Computed values

Cs2TaF2Br4 [No. 12], (110) face, thickness t = 12.2 Å; WC; density of states within about 0.2 eV of the Fermi level: 0.543 states/eV per atom
Hf6PtSe2 [No. 189]; PET-MAD-S 1.6 (machine-learned potential) (remark: without LO-TO splitting); highest zone-center phonon frequency: 180 cm-1
Bi2SSe2 [No. 62], (001) face, thickness t = 11.2 Å; HSEsol; theoretical band gap: 1.77 eV
YNiBi [No. 119], neutral Y on the Bi site, (001)-oriented, in-plane biaxial strain of +2%, supercell size 24 atoms; PBEsol (remark: doubtful: the moment doesn't fit the electron count, so bands are partly filled on this k-mesh); net spin moment of the cell: 0.660 μB; largest spin moment on one atom: 0.117 μB
HfMoO5 [No. 15]; PBEsol (remark: doubtful: it relaxed to a cell whose proportions differ from the given one's by over 8%); volume: 17.0 Å³/atom
Y8O3N [No. 21]; LDA (remark: doubtful: it includes the strain energy of another functional's geometry); energy of mixing from Y2O and Y2N in the I41/amd structure: -11.81 meV/atom
CaAu2SiGe [No. 42]; PBEsol; density of states within about 0.4 eV of the Fermi level: 0.300 states/eV per atom; energy of mixing from CaAu2Ge2 and CaAu2Si2 in the I4/mmm structure: -0.047 meV/atom
Zr6MoAg [No. 12], (100) face, thickness t = 4.7 Å; BEEF-vdW (remark: doubtful: it includes the strain energy of another functional's geometry); surface energy: 1.54 J/m2
Ni3ZnAl2 [No. 123], Pb dopant on an Al site, substituted fraction x = 1/8; PBEsol; substitution energy: 2.91 eV
YRuSn3 [No. 107], (100) face, thickness t = 9.3 Å; r²SCAN; mean distance to the nearest neighbour: 2.722 Å
Nb5WMn4 [No. 123], (110) face, thickness t = 4.3 Å; r²SCAN; density of states within about 0.2 eV of the Fermi level: 1.152 states/eV per atom
HfZrS2Se2 [No. 11], ultrathin sheet, 1-layer; rVV10; theoretical smallest direct gap: 0.834 eV
NiAgCu4Al2 [No. 160], (11-20) face, thickness t = 10.3 Å; PBEsol; work function: 4.81 eV
Cr3MnO8 [No. 8]; r²SCAN; formation energy: -2.02 eV/atom
NiC4N6 [No. 136]; r2SCAN+rVV10; largest spin moment on one atom: 1.678 μB; vs expt.: NiC4N6 (Pnnm): ordered moment 2.21 μB (for Ni, neutron powder diffraction)
TlCuS [No. 129], Cl dopant on a S site, substituted fraction x = 1/8; rVV10; substitution energy: -0.37 eV